Formula, Symmetry, Case, Theory, Remark, Volume [Å³/atom], observed
Sr2LuWO6, C2/m, -, DFT-r2SCAN, -, 13.6, -
TaIrSi, F-43m, -, PET-OMat-S (machine-learned potential), -, 17.6, TaIrSi (Pnma): volume = 14.64 Å³/atom (diffraction)
TaCo3Al2, P4/mmm, -, TM, -, 12.1, -
Ir4In4AlB, C2/m, -, DFT (LDA), -, 16.3, -
NaBiO2, C2/c, -, DFT-PBEsol, -, 15.2, volume = 15.60 Å³/atom (diffraction)
AuAgCu2, P4/mmm, -, DFT-r2SCAN, -, 14.4, -
CsGaSe2, C2/c, -, DFT-PBEsol, -, 33.3, -
W5RuN6, P-6m2, -, MACE-MPA-0 (machine-learned potential), -, 9.9, -
Na4SiCN4, C2/m, -, PET-OMat-S (machine-learned potential), doubtful: the cell isn't fully relaxed, 14.9, -
WMo4, R-3m, -, DFT-r2SCAN, -, 15.7, -
Y2ZnGeO6, R-3, -, DFT (LDA), -, 10.8, -
SeO2, Pmc21, +3% uniaxial strain along [010], HSE06+D3, -, 15.0, "unstrained SeO2 (P42/mbc): volume = 14.58 Å³/atom (139 K, diffraction)"
BaN6, Fddd, -, MACE-MPA-0+D3(BJ) (machine-learned potential), -, 16.9, -
Ti3C2Al, P63/mmc, -, PET-OMAD-S (machine-learned potential), -, 12.4, -
Rb2PdCl3Br, Amm2, -, DFT (LDA), -, 29.6, -
Sc2CF2, P-3m1, -, HSE06+D3(BJ), -, 12.0, -
CaCdO2, P4/mmm, -, DFT-PBEsol, -, 13.2, -
Heusler FeCo2Ge, Fm-3m, -, HISS, -, 11.6, -
ordered Ga0.2Al0.8N, Immm, at 3 GPa, DFT-r2SCAN, -, 8.4, -
Ti4AlC2As, P-6m2, -, DFT-r2SCAN, -, 13.6, -
ScTiP2, R-3m, at 5 GPa, DFT-HSE06, -, 16.1, -
BaCaIn2Al2Te8, P422, -, MACE-MPA-0 (machine-learned potential), -, 36.8, -
Zn3STe2, Cc, -, PET-OMAD-S (machine-learned potential), -, 24.7, -
CaMgZn2Al, I-4m2, -, DFT-PBEsol, doubtful: two programs disagree under PBEsol, 20.2, -
Ag2CO3, P21/m, -, r2SCAN+rVV10+SOC, -, 12.1, volume = 12.57 Å³/atom (diffraction)
Nb2Mn3Ge, R-3m, -, DFT-HSE06, doubtful, 16.4, -
Pb4SSe2Te, Cmmm, -, DFT-r2SCAN, -, 30.0, -
LaInTe2, R3m, -, mBEEF, -, 38.9, -
CaReF6, R-3, -2% biaxial strain in the (11-20) plane, DFT-PBEsol, -, 17.3, -
ordered Ga0.4Al0.6As, I-4m2, -, DFT-PBEsol, -, 22.8, -
CsAg2Bi, Pmmn, -, DFT (LDA), -, 31.6, -
HfV2Al4, I4/mmm, -, MS-PBEl, -, 15.7, -